DFT results

Formula	Space group	Case	Method	Remark	Result	experiment
Cr3Si-type Nb3Si	-	-	PBEsol	-	ΔEf -0.4 eV per atom	-
Mg3Cd3As4	P-42m	-	PBEsol	-	lowest ω_opt(Γ) (< 0 if imaginary) -51.18 cm⁻¹	-
rock-salt CdTe	Fm-3m	-0.75% uniaxial strain along [110]	r²SCAN	-	ρ_calc 7.095 g cm⁻³; average nearest-neighbour interatomic distance 3.036 Å; shortest Cd–neighbor distance in the first coordination shell 3.036 Å; maximum distance from Cd to its first-shell neighbors 3.047 Å; average transverse strain 0.252 %	unstrained CdTe (phase not stated): density = 5.87 g/cm³ (4 K)
HfTaSi2	R-3m	uniaxial strain ε = +2% along [11-20]	LDA (VWN)	-	D(E) averaged from about 0.2 eV below to about 0.2 eV above EF 0.551 states/eV per atom; avg. Fermi velocity vF 4.666 10⁵ m/s	-
Fe3CoNi8	P2/m	+1.5% biaxial strain in the (010) plane	PBE	-	D(E) averaged from about 0.4 eV below to about 0.4 eV above EF 0.745 states/eV per atom; spin polarization around the Fermi energy -53.30 %; largest atomic spin magnetic moment 2.867 Bohr magnetons	-
GaS (gallium(II) sulfide)	R-3m	biaxially strained by +2.4% in the (0001) plane	r2SCANh	-	calculated direct gap Eg,dir 1.775 eV	GaS (3-layer polytype, R-3m): band gap = 2.55 eV (film, room-temperature photoluminescence)
monoclinic tungsten trioxide	P21/c	-	mBJ	doubtful	electron band mass 0.44 m_e	electron mass = 0.9 m_e (298 K, approximate value)
PbTi2SnO6	P4mm	-0.75% biaxial strain in the (110) plane	r²SCAN	-	unit cell dimension a 5.410 Å; c-axis length 4.503 Å; ρ_calc 6.523 g cm⁻³; average nearest-neighbour interatomic distance 1.968 Å; shortest Ti–neighbor distance in the first coordination shell 1.735 Å; maximum distance from Ti to its first-shell neighbors 1.735 Å	-
Ru2B3	P63/mmc	biaxially strained by +0.5% in the (0001) plane	PBEsol	-	lattice strain perpendicular to the (0001) planes -0.205 %	-
B2 nickel monoaluminide	-	-	PBEsol	-	D(E) averaged from about 0.2 eV below to about 0.2 eV above EF 0.413 states/eV per atom; avg. Fermi velocity vF 7.026 10⁵ m/s; Hill shear modulus 77.89 GPa; E_Hill 203.3 GPa; C11 223.1 GPa; C12 149.4 GPa	shear modulus = 71.5 GPa (B2, 298 K), Young's modulus = 195 GPa (single crystal, scanning acoustic microscopy and depth-sensing indentation), C11 = 199 GPa, C12 = 143 GPa (B2, single crystal, 298 K)
Ac2ZnSn	Fm-3m	biaxially strained by +0.5% in the (001) plane	r²SCAN	without LO-TO splitting	highest Γ-point phonon frequency 110 cm⁻¹	-
BaTiO3	Amm2	+2% uniaxial strain along [010]	rigid-ion Morse (force field)	doubtful	ΔE vs. the undeformed cell 3.539 meV/atom; uniaxial stress σ (positive in tension) 4.346 GPa	-
InGa3O6	R3	constrained to the InAl3O6 lattice	PBEsol	-	average nearest-neighbour interatomic distance 1.897 Å; avg. NN distance at the Ga site (6 neighbors) 1.951 Å	-
Ta5SbAs3	Cm	biaxially strained by +1% in the (001) plane	PBEsol	-	maximum distance from As to its first-shell neighbors 2.893 Å; lattice strain perpendicular to the (001) planes -0.682 %	-
B6P	R-3m	at 1.5 GPa	AM05	-	calculated band gap Eg 2.4 eV	B6P (R-3m) at ambient pressure: band gap = 3.35 eV
MgZnO2	P3m1	biaxially strained by -0.8% in the (0001) plane	PBE	-	calculated direct gap Eg,dir 1.560 eV	MgZnO2 (alloy, P63mc): band gap = 4.5 eV (film)
In2Ga2As3P	P3m1	-	GFN1-xTB (tight binding)	-	mean atomic volume 25 A^3/atom	-
Be2Hf2AlSb	P-6m2	biaxially strained by -0.8% in the (0001) plane	rVV10	-	D(E) averaged from about 0.2 eV below to about 0.2 eV above EF 0.143 states/eV per atom	-
Zn4S3Se	P3m1	ε = +2% along [0001], all other strain components zero	HSE06@PBE	-	calculated band gap Eg 2.7 eV	-
Ni3Si	Pm-3m	-	PBEsol	doubtful	D(E) averaged from about 0.2 eV below to about 0.2 eV above EF 0.459 states/eV per atom	-
Gd14Pb3P12	R3	-	PBE+U	-	ΔEf -1.0 eV per atom	-
lithium niobite (LiNbO2)	-	biaxially strained by +3% in the (0001) plane	PBEsol	-	mean atomic volume 10 A^3/atom	unstrained LiNbO2 (P63/mmc): volume = 9.66 Å³/atom (diffraction)
In3AuSn	Cm	on the lattice of In3CuSn	PBE	-	average nearest-neighbour interatomic distance 3.010 Å; avg. NN distance at the Au site (6 neighbors) 2.859 Å	-
ZrTiSi2	Pmc21	biaxially strained by -1.2% in the (001) plane	PBEsol	-	mean atomic volume 16 A^3/atom	-
Cd6Se5Te	R3	uniaxial strain ε = +3% along [0001]	PBEsol	-	average transverse strain -0.919 %	-
D019 yttrium trialuminide	P63/mmc	biaxially strained by -3.6% in the (0001) plane	PBEsol	doubtful	D(E) averaged from about 0.2 eV below to about 0.2 eV above EF 0.457 states/eV per atom; ΔE vs. the undeformed cell 22.19 meV/atom	-
MnFeCo2	I-4m2	-	PET-OMat-S (machine-learned potential)	not the ground state	lowest ω_opt(Γ) (< 0 if imaginary) 196.2 cm⁻¹	-
defect chalcopyrite zinc thiogallate	-	biaxially strained by -2% in the (001) plane	AM05	-	mean atomic volume 20 A^3/atom	-
TlFeGaF6	P42nm	-	PBE+U	-	ΔEf -2.6 eV per atom	-
Ga2AsBi	P-4m2	-	LDA (VWN)	-	D(E) averaged from about 0.2 eV below to about 0.2 eV above EF 0.426 states/eV per atom; avg. Fermi velocity vF 9.497 10⁵ m/s	-
wurtzite gallium phosphide	P63mc	biaxially strained by +1% in the (0001) plane	PBE	without LO-TO splitting	highest Γ-point phonon frequency 351 cm⁻¹	unstrained GaP (zincblende, F-43m): highest zone-centre phonon = 365 cm⁻¹ (quoted experimental phonon frequency)
MgCo3Sn4O12	Im-3	-	PBE+U	-	mean atomic volume 12 A^3/atom	-